First-principles data

Compound; Space group; System; Functional; Remark; Result; measured
MgGaAlSeS2Te; P1, triclinic; -1.6% equibiaxial strain in (001); r²SCAN+SOC; -; volume 25.3 Å³ per atom; -
hafnium ditelluride; R-3m, rhombohedral; -; r²SCAN+D3(BJ); without LO-TO splitting; highest zone-center phonon frequency 182 cm⁻¹; -
YCd2 intermetallic; P6/mmm, hexagonal; -; DFT (LDA); -; "density of states within about 0.2 eV of the Fermi level 0.660 states/eV per atom; mean Fermi velocity 5.572 10⁵ m/s"; -
Zr6PtCu intermetallic; Pm-3, cubic; -; DFT (LDA); -; volume 19.0 Å³ per atom; -
Hf3ZrRh2; P4mm; -; DFT-HSE06; -; volume 18.8 Å³ per atom; -
Sn6SiC; P3m1, trigonal; -0.75% equibiaxial strain in (0001); DFT-PBEsol; without LO-TO splitting; highest zone-center phonon frequency 523 cm⁻¹; -
Cs2Na2MgZnO4; C2, monoclinic; -; DFT-PBEsol; -; bulk modulus 54 GPa; -
TeSe3O8; Ama2, orthorhombic; -3% strain along [010], no Poisson relaxation; HSE06+D3(BJ); -; lowest optical phonon at the zone centre (negative if imaginary) 26.74 cm⁻¹; -
Si7C; Pmm2; +2.4% uniaxial strain along [010]; DFT-r2SCAN; -; volume 17.5 Å³ per atom; -
zinc-blende InSb; F-43m; +2% biaxial strain in the (001) plane; DFT-PBEsol; without LO-TO splitting; highest zone-center phonon frequency 170 cm⁻¹; unstrained InSb (zincblende, F-43m): highest zone-centre phonon 179.6 cm⁻¹ (300 K, polarized micro-Raman)
Pt2CuIn intermetallic; Pmmm, orthorhombic; -; DFT-r2SCAN; -; formation energy -0.39 eV per atom; -
lanthanum zinc aluminum germanide LaZnAl2Ge; Fmm2, orthorhombic; -; DFT-r2SCAN; -; "density of states within about 0.4 eV of the Fermi level 0.437 states/eV per atom; highest zone-centre vibration of the computed cell 299.1 cm⁻¹"; -
YLaAl4; F-43m; -; PET-OMat-S (machine-learned potential); without LO-TO splitting; highest zone-center phonon frequency 347 cm⁻¹; -
titanium iron silicide TiFe2Si; Fm-3m, cubic; -; PET-OMat-S (machine-learned potential); -; formation energy -0.69 eV per atom; -
Cs2K2Na3LiTe4; Fmm2, orthorhombic; -; DFT-r2SCAN; -; volume 37.1 Å³ per atom; -
Mg2Cd3S3Te2; R3m, rhombohedral; -; DFT-PBEsol; -; bulk modulus 49 GPa; -
ScSnSbTe4; R3m, rhombohedral; +2% strain along [0001], no Poisson relaxation; optB88-vdW; -; computed band gap 0.53 eV; -
zinc orthostannate; I-42m, tetragonal; -; DFT-r2SCAN; -; formation energy -1.51 eV per atom; -
Cs2RuCl6; Fm-3m; -; DFT-r2SCAN; -; largest spin moment on one atom 1.419 μB; -
FeSeS; Pmn2_1, orthorhombic; -; PET-OMat-S (machine-learned potential); -; "lowest optical phonon at the zone centre (negative if imaginary) 161.2 cm⁻¹; mean lattice thermal conductivity at 300 K 24.36 W/(m K); mean lattice thermal conductivity at 300 K with a single isotope of each element 27.06 W/(m K)"; -
HgZnGe2Bi4; I-4, tetragonal; -; DFT-r2SCAN; -; computed band gap 0.00 eV; -
yttrium lutetium oxide YLu3O8; Cm, monoclinic; -; DFT-r2SCAN; -; "mean electronic relative permittivity 3.947; long-wavelength refractive index (mean over directions) 1.987"; -
lanthanum ruthenium nickel phosphide LaRuNiP2; I-4m2, tetragonal; -; DFT-r2SCAN; -; formation energy -1.05 eV per atom; -
Rh2In3 intermetallic; P-3m1, trigonal; at a pressure of 8 GPa; rMS-RPBEl; -; density of states within about 0.2 eV of the Fermi level 0.611 states/eV per atom; -
niobium mercury iodide NbHgI4; C2/m, monoclinic; -; r²SCAN+rVV10; -; computed band gap 0.00 eV; -
SrCaCdAsSb; Cmc2_1, orthorhombic; uniaxially strained by -2% along [100]; DFT-HSE06; -; "longest distance from Sb to its first shell of neighbours 3.385 Å; mean transverse strain 0.660 %"; -
RbKI2O6; Pm, monoclinic; -; DFT-PBEsol; -; "lattice constant a 4.423 Å; lattice constant b 6.251 Å; lattice constant c 6.345 Å; density 4.490 g/cm³; mean distance to the nearest neighbour 2.064 Å; β of the conventional cell 90.46 °"; -
zinc tin sulfide Zn3SnS4; I-42m, tetragonal; -; DFT-HSE06; -; volume 22.9 Å³ per atom; -
hafnium trisulfide; P2_1/m, monoclinic; uniaxially strained by +3% along [010]; HSE06+D3; without LO-TO splitting; highest zone-center phonon frequency 555 cm⁻¹; unstrained HfS3 (P21/m): highest zone-centre phonon 527 cm⁻¹ (298 K, Ag mode, Raman)
CuHg2BS4; I-4; -0.75% uniaxial strain along [100]; DFT-PBEsol; -; lowest optical phonon at the zone centre (negative if imaginary) 34.62 cm⁻¹; -
Li5Ni intermetallic; P-62m, hexagonal; -; HISS+SOC; -; volume 15.9 Å³ per atom; -
hafnium zirconium vanadium nitride Hf2ZrVN4; P3m1, trigonal; -; DFT (LDA); -; density of states within about 0.2 eV of the Fermi level 0.503 states/eV per atom; -